DFT results

Zr2Hf7Mg5N14 [C2/m, no. 12], (10-1) facet | DFT-r2SCAN | electron work function 2.1 eV
ordered BeTe0.8S0.2 [Cc, no. 9] | r2SCAN+rVV10 | magnetic moment per atom 0.0 μ_B/atom
V3C2P [P63/mmc, no. 194] | DFT-r2SCAN | mass density 5.58 g/cc | decomposition energy (negative if stable) 60 meV/atom | cohesive energy E_c 6.10 eV atom⁻¹ | N(E_F) 0.67 per eV per atom
U2Cr2C3 [C2/m], wavelength: 633, thickness: 10 | PBEsol, from the optical spectrum | free-carrier plasma frequency ω_p 2.25 eV
Cu3Ta [P4/mmm, no. 123] | DFT-r2SCAN | volume 13 Å³ per atom
alpha-NdB3O6 | DFT-r2SCAN | highest Γ-point phonon frequency without LO–TO splitting 1447 cm⁻¹ | Raman efficiency of the most intense line above 50 cm⁻¹ 21.1 10⁻⁹ per cm and steradian | fraction of the total integrated Raman intensity in the strongest peak 15 % | Raman efficiency summed over all non-longitudinal modes above 50 cm⁻¹ 144.1 10⁻⁹ per cm and steradian
Sn5SeS4 [Cmc21], temperature: 600, bands: hse06, carriers: holes, doping: 19 | r2SCAN's bands fitted to HSE06's (with spin-orbit coupling) | electronic band gap used (HSE06 hybrid functional, spin-orbit effects included) 1.57 eV
Hg3CdS4 [I-42m] | DFT-HSE06 | calculated minimum vertical gap between the valence and conduction bands 0.82 eV
MgBe25Te26 [P3], (12-30) surface | DFT-r2SCAN | surface energy γ 0.4 J/m²
SnCs2Cl4 [I4/mmm, no. 139] | DFT-HSE06 | calculated minimum vertical gap between the valence and conduction bands 1.97 eV
PdPtBe4 [F222], spin-orbit: if heavy | Ziman's formula (on r2SCAN's electron-phonon coupling, with PBEsol's spin-orbit correction) | temperature coefficient of resistivity (TCR) due to electron-phonon scattering at room temperature 0.439 % per K
Cu3VO4 [Pmn21] | DFT-HSE06 | calculated energy band gap 2.2 eV [measured: Cu3VO4 (I-42m): optical gap = 1.17 eV (roughly, at an unstated temperature, by diffuse reflectance, on a powder)]
Ca3Mg2Al4Si4P2 [C2/m] | Meep, on r2SCAN with the gap of HSE06 | wire-grid PER at 365 nm 65.4 dB
HgBi2O4 [C2/m, no. 12] | DD-RSH-CAM with spin-orbit coupling | calculated energy band gap 3.4 eV
Mn3Ag4O8 [P41212, no. 92] | r2SCAN+U | magnetic moment per atom 0.6 μ_B/atom
MoMg3As2S2 [P63/mmc, no. 194] | DFT-r2SCAN | ε_∞ 11.67 | frequency of the lowest-lying optical mode 41 cm⁻¹ | highest Γ-point phonon frequency including LO–TO splitting 411 cm⁻¹ | refractive index for light polarised along the slowest principal axis 3.72 | average Born effective charge of Mo -2.28 e
PtBeS2 [P42/mmc, no. 131] | DFT-r2SCAN | B_0 116 GPa
SbAsO3 [P21/c, no. 14] | r2SCAN+rVV10 | shear elastic modulus 10 GPa | elastic modulus 25 GPa
Y13Li3O10N6 [P4/mmm, no. 123] | DFT-r2SCAN | magnetic moment per atom 0.0 μ_B/atom
PdMgLa2 [P4/mmm, no. 123] | DFT-r2SCAN | magnetic moment per atom 0.0 μ_B/atom
MoSBr [F-43m, no. 216], temperature: 300 | Boltzmann equation in PET-MAD, on a structure that the potential relaxed and DFT didn't | relative coherence contribution to the lattice thermal conductivity at room temperature (BTE, machine-learned potential) 2.98 % | relative weight of the four-phonon channel in the scattering of phonons that carry heat, from MLIP-based Boltzmann transport at room temperature 4.3 % | MFP below which phonons contribute 50% of κ_lat at room temperature (ML potential, BTE) 39.5 nm | MLIP lattice thermal conductivity in the a direction at room temperature from the phonon BTE 4.14 W m⁻¹ K⁻¹ | MLIP-BTE κ_l ∥ b at room temperature 4.14 W m⁻¹ K⁻¹ | lattice contribution to the c-axis thermal conductivity at room temperature from Boltzmann transport theory with a machine learning potential (MLP) 4.14 W m⁻¹ K⁻¹
Ba2Na3N [P-3m1, no. 164] | DFT-r2SCAN | magnetic moment per atom 0.0 μ_B/atom
ScGdN2 [R-3m, no. 166] | DFT-HSE06 | calculated energy band gap 0.2 eV
PdO2 [Fd-3m, no. 227], temperature: 300, carriers: electrons, doping: 19 | AMSET in r2SCAN with spin-orbit coupling | μ_n at room temperature from AMSET 112 cm2/V·s | thermoelectric power from AMSET for 10¹⁹ electrons/cm³ at room temperature -437 uV/K | AMSET-calculated power factor (PF) at room temperature, maximised over electron concentration 52.5 μW/(cm K²)
NiLaSi [I41md, no. 109], (103) facet, no spin | DFT-r2SCAN | surface energy γ 1.3 J/m²
VCaKO4 [Cc, no. 9] | DFT-HSE06 | volume 20 Å³ per atom
Hg2Y [P-62m, no. 189] | DFT-PBEsol | magnetic moment per atom 0.0 μ_B/atom
Ga2CdGeN4 [I-42m, no. 121], temperature: 300 | Boltzmann equation in PET-MAD, on a structure that the potential relaxed and DFT didn't | MLIP-BTE ⟨κ_lat⟩ at room temperature 44.69 W m⁻¹ K⁻¹ | lattice thermal conductivity along the most conductive direction at room temperature from the Boltzmann transport equation with a machine-learned potential 45.70 W m⁻¹ K⁻¹ | smallest eigenvalue of κ_lat (ML potential, phonon BTE, T = 300 K) 42.66 W m⁻¹ K⁻¹ | ratio of largest to smallest principal lattice thermal conductivity at room temperature from the phonon Boltzmann equation with a machine-learnt potential 1.07 | isotropic average of κ_l at room temperature in the absence of isotopic disorder (MLFF-based Boltzmann transport calculation) 49.74 W m⁻¹ K⁻¹ | MLIP-BTE average phonon linewidth normalized by frequency at room temperature 0.35 %
FePdSb2Te2 [P21] | DFT-r2SCAN | mass density 7.95 g/cc | decomposition energy (negative if stable) 64 meV/atom | cohesive energy E_c 3.25 eV atom⁻¹ | N(E_F) 0.28 per eV per atom
GaMgAgSe3 [Cm, no. 8] | derived from AMSET without the carriers' screening of phonons (r2SCAN's bands fitted to HSE06's, with spin-orbit coupling), and from the phonons' Boltzmann equation (r2SCAN+rVV10) | peak n-type ZT at 600 K with the lattice thermal conductivity scaled from 300 K 0.32
ordered Hg0.5Cd0.5Te [R3m, no. 160] | DFT-HSE06 | calculated energy band gap 0.5 eV
Rb2Tl2HgMn5Te8 [P21212] | r2SCAN+rVV10 (remark: the magnetic order is undecided) | site magnetic moment (max.) 4.29 μB | saturation magnetisation μ_0M_s 0.10 T | energy advantage of parallel spin alignment over the best alternative arrangement -218 meV per magnetic atom